La4Ga6O15 (Ima2): calculated and measured properties

### Volume
| source | value | notes |
|---|---|---|
| HSE06 hybrid DFT | 13.56 Å³/atom | calculated |
| r2SCAN meta-GGA | 13.57 Å³/atom | calculated |
| r²SCAN+rVV10 | 13.43 Å³/atom | calculated |
| r²SCANh | 13.49 Å³/atom | calculated |
| GGA-PBEsol | 13.4 Å³/atom | calculated |
| expt. | 13.54 Å³/atom | 293 K, diffraction |